Simulation summary

ilmenite LiNbO3 was studied in MACE-MPA-0 (machine-learned potential), where its energy of formation equals -2.63 eV per atom. Experiment gives LiNbO3 (rhombohedral, R3c) a formation enthalpy of -1342 kJ/mol (powder, 298 K, oxide melt solution calorimetry with thermochemical cycle). Within DFT-PBEsol, Ga7PAs5Sb [R3m] is found to have an energy of formation of -0.27 eV per atom. Within DFT (LDA), ordered MoSe0.5Te1.5 [Pm] (remark: doubtful: it includes the strain energy of another functional's geometry) is found to have an energy of formation of -0.31 eV per atom. NbIr6Ge6 [P6/mmm] was studied in DFT-PBEsol, where its energy of formation equals -0.13 eV per atom. Cd2Hg2S3Se [R3m] was studied in MACE-MPA-0 (machine-learned potential), where its energy of formation equals -0.39 eV per atom. Within PET-OMat-S (machine-learned potential), Ta4AlC3 MAX phase is found to have an energy of formation of -0.63 eV per atom. Within PET-MAD-S 1.6 (machine-learned potential), CsGeI2Br [P4/mmm] is found to have an energy of formation of -1.16 eV per atom. Ge5SSe2Te2 [P1] was studied in SevenNet-l3i5 (machine-learned potential), where its energy of formation equals -0.16 eV per atom. beta-Ge3N4 [P6_3/m] (initial structure: P63/m) was studied in r2SCAN+D3(BJ) (remark: doubtful: it includes the strain energy of another functional's geometry), where its energy of formation equals -0.21 eV per atom. Experiment gives Ge3N4 (phase not stated) a formation enthalpy of -15.7 kcal/mol (298 K). CdPbO2 [P4mm] was studied in rev-vdW-DF2, where its energy of formation equals -1.03 eV per atom. chalcopyrite AgGaSe2 [I-42d] was studied in PBE+D3(BJ) (remark: doubtful: it includes the strain energy of another functional's geometry), where its energy of formation equals -0.39 eV per atom. Measurements on it find a formation enthalpy of -239.4 kJ/mol (298 K, EMF). Hf3In2Ga3 [P-6m2] was studied in DFT (LDA), where its energy of formation equals -0.26 eV per atom. Pb2HfTiO6 [Amm2] was studied in DFT (r2SCAN), where its energy of formation equals -2.73 eV per atom. Within DFT (r2SCAN), NaLaSn2O6 [I-42m] is found to have an energy of formation of -2.37 eV per atom. Cs2CdPbF6 [Fm-3m] was studied in DFT (LDA), where its energy of formation equals -2.79 eV per atom. Within r2SCAN+D3(BJ), GeSiP2Cl2 [Pmm2] is found to have an energy of formation of -0.05 eV per atom. Within DFT-PBEsol, Mg2HgS3 [P3m1] is found to have an energy of formation of -1.02 eV per atom. BaSrTi2O6 [Cm] was studied in AM05, where its energy of formation equals -3.30 eV per atom. Within PBE+D3(BJ), GaB5N3P3 [Amm2] is found to have an energy of formation of -0.04 eV per atom. Ba2TiNbS6 [P-3m1] was studied in revPBE (remark: doubtful: it includes the strain energy of another functional's geometry), where its energy of formation equals -1.51 eV per atom. Ge2Si3 [Cm] was studied in DFT-PBE (remark: doubtful: it includes the strain energy of another functional's geometry), where its energy of formation equals 0.02 eV per atom. In4GaAlP6 [Cm] was studied in DFT-PBEsol, where its energy of formation equals -0.29 eV per atom. Cs2VO3 [Cmcm] was studied in PBE+U, where its energy of formation equals -2.21 eV per atom. SnC [P3m1] was studied in optB88-vdW, where its energy of formation equals 1.19 eV per atom. Nb2S5 [C2/m] was studied in DFT (r2SCAN) (remark: doubtful: it includes the strain energy of another functional's geometry), where its energy of formation equals -0.79 eV per atom. Ta5NbN6 [R3] was studied in WC (remark: doubtful: it includes the strain energy of another functional's geometry), where its energy of formation equals -0.88 eV per atom. TiV [R-3m] was studied in DFT (LDA) (remark: doubtful: it includes the strain energy of another functional's geometry), where its energy of formation equals 0.25 eV per atom. Sn5Ge3 [Cm] was studied in PET-OMat-S (machine-learned potential), where its energy of formation equals 0.04 eV per atom. Within WC, YZnSn [Ima2] (remark: doubtful: it includes the strain energy of another functional's geometry) is found to have an energy of formation of -0.54 eV per atom. Within SevenNet-0 (machine-learned potential), LiNiGa2 [Fm-3m] is found to have an energy of formation of -0.39 eV per atom. Within DFT-PBE, TmCo4Ge2 [P4_2/mnm] is found to have an energy of formation of -0.39 eV per atom. Within DFT (LDA), fluorite-type LaH2 is found to have an energy of formation of -0.75 eV per atom. Experimentally, it has a formation enthalpy of -207.5 kJ/mol, or -0.7169 eV/atom.